DFT results

Rb2K2AgAuSb2 (Pm) was studied in r2SCAN, where its V/N equals 36 Å^3/atom.
NbW3S3Se5 (P3m1) (pressurized to 1 GPa) was studied in GFN1-xTB (tight binding), where its V/N equals 17 Å^3/atom.
Within r2SCAN, In5As3S3 (Pmm2) (+1.2% biaxial strain in the (010) plane) is found to have a V/N of 29 Å^3/atom.
KPbBr3 (potassium lead tribromide) (Pnma) was studied in MACE-MPA-0 (machine-learned potential) (remark: doubtful: it relaxed to a cell whose proportions differ from the given one's by over 8%), where its V/N equals 36 Å^3/atom.
When Li3TaO4 (C2/c) is measured, the volume is 9.43 Å³/atom (293 K, diffraction). Within PBEsol, Li3TaO4 (lithium orthotantalate) (P-42_1m) is found to have a V/N of 10 Å^3/atom.
Ta6FeAlGa (P-6) (+1% uniaxial strain along [0001]) was studied in PBEsol, where its V/N equals 16 Å^3/atom.
As measured, unstrained C4HN5 (P21/c) has a volume of 12.72 Å³/atom (200 K, diffraction). C4HN5 (P2_1/c) (under uniaxial strain of +1% in the [100] direction) was studied in r2SCAN+D3(BJ), where its V/N equals 12 Å^3/atom.
Ti3SiC (Pm-3m) was studied in LDA, where its V/N equals 13 Å^3/atom.
HgPb3Se2Te2 (Cmmm) was studied in revTPSS, where its V/N equals 30 Å^3/atom.
TiPt2Al (P4/mmm) (-3% biaxial strain in the (001) plane) was studied in PBEsol, where its V/N equals 14 Å^3/atom.
When CO2 (Pa-3) is measured, the volume is 14.82 Å³/atom (150 K, diffraction). CO2 (P42/mnm) was studied in LDA, where its V/N equals 12 Å^3/atom.
Within r2SCAN, Ti5Pd (P4/mmm) is found to have a V/N of 17 Å^3/atom.
Within BEEF-vdW, BaSrMg2Si2 (P4mm) (under uniaxial strain of -1.2% in the [100] direction) is found to have a V/N of 27 Å^3/atom.
Within r2SCAN, Hf4ZrN4 (I4/m) (-0.5% biaxial strain in the (001) plane) is found to have a V/N of 13 Å^3/atom.
In experiments on Ti3Ni4 (R-3) at ambient pressure, the volume is 13.03 Å³/atom (293 K, diffraction). Within MEAM (force field), Ti3Ni4 (R-3) (pressurized to 3 GPa) is found to have a V/N of 13 Å^3/atom.
Measurements on FeTlO3 (Pnma) find a volume of 11.28 Å³/atom (diffraction). Within r2SCAN, FeTlO3 (R-3) is found to have a V/N of 15 Å^3/atom.